Within r²SCAN, BaMoS3 (space group C2/m) is found to have an enthalpy of formation of -1.49 eV per atom. Within r²SCAN, CuHf2O5 (space group P21/c) is found to have a volume of 11.2 Å^3/atom. Al2VO4 (space group Cmcm) was studied in r2SCAN+U, where its crystallographic density Dx equals 4.17 g/cm3 and its energy relative to competing phases equals 50 meV/atom. Within r2SCAN+U, LaMnRhO4 (space group P4/nmm) is found to have an enthalpy of formation of -2.16 eV per atom. Within r²SCAN, Mn8CuAl3B8 (space group P2/m) is found to have an enthalpy of formation of -0.35 eV per atom. Fe4Os (space group Fmmm) was studied in r²SCAN, where its net magnetization equals 0.00 μ_B/atom. Within r2SCAN+U+rVV10, CoWO3(SeO4) (space group Pmn21) is found to have a volume of 12.7 Å^3/atom. NaSbF6 (space group Fm-3m) was studied in HSE, where its calculated direct gap Eg^dir equals 7.71 eV. BiPd2ZrS6 (space group P-3m1) was studied in r2SCAN+rVV10, where its volume equals 21.5 Å^3/atom. The (110) surface plane of chlorine(V) fluoride (space group I4) was studied in r²SCAN, where its surface energy equals 0.03 J m-2. silicon(IV) sulfide (space group Fd-3m) was studied in r2SCAN+rVV10, where its volume equals 17.4 Å^3/atom. In experiments on SiS2 (I-42d), the volume is 21.34 Å³/atom (diffraction). Within r²SCAN, Ta6Co6Si (space group R-3m) is found to have a net magnetization of 0.00 μ_B/atom. Within r2SCAN+U, Mg7VO8 (space group R-3m) is found to have a bulk modulus K of 169 GPa. niobia (space group Pbam) (no spin) was studied in r²SCAN, where its crystallographic density Dx equals 5.12 g/cm3 and its cohesive energy Ec equals 6.72 eV per atom. As measured, Nb2O5 (phase not stated) has a density of 4.55 g/cm³ and a cohesive energy of 6.85 eV per atom (atomization enthalpy at 298 K, from measured heats, thermochemical cycle). Within r²SCAN, CaIr3 (space group P3m1) is found to have a crystallographic density Dx of 15.02 g/cm3, an energy relative to competing phases of 48 meV/atom, a cohesive energy Ec of 6.22 eV per atom and a total density of states (TDOS) at EF of 0.78 per eV per atom. Within r²SCAN, the (0001) surface plane of CsRbK4P2 (space group R-3m) is found to have a surface energy of 0.19 J m-2. Within r²SCAN, Mg3Sc2N4 (space group P63/mmc) is found to have an enthalpy of formation of -1.39 eV per atom. TaV3Al12 (space group P42/mnm) was studied in GGA-PBEsol, where its bulk modulus K equals 130 GPa. MoCrAl4 (space group Pmmm) (no spin) was studied in r²SCAN, where its enthalpy of formation equals -0.06 eV per atom. MnIrSi (space group Pnma) was studied in r²SCAN, where its crystallographic density Dx equals 10.71 g/cm3, its energy relative to competing phases equals -122 meV/atom, its cohesive energy Ec equals 5.72 eV per atom and its total density of states (TDOS) at EF equals 0.05 per eV per atom. Within r2SCAN+rVV10, KBi2 (space group C2/m) is found to have a net magnetization of 0.00 μ_B/atom. Fe2Al3Si (space group Fd-3m) was studied in the calculation of magnetocrystalline anisotropy (cubic symmetry alone, to second order), where its self-consistent r2SCAN magnetocrystalline anisotropy constant K equals 0.00 MJ/m³ and its E_MCA per magnetic atom (self-consistent r2SCAN+SOC) equals 0.000 meV. CuGaMoO5 (space group P-1) was studied in r²SCAN, where its calculated direct gap Eg^dir equals 1.10 eV. MnFeGe2 (space group C2/m) was studied in r²SCAN, where its maximum local magnetic moment equals 3.11 μB, its net magnetization equals 0.00 T, its absolute spin polarisation at the Fermi level equals 0.00 % and its energy of the lowest non-ferromagnetic order relative to the ferromagnetic state equals -19 meV per magnetic atom.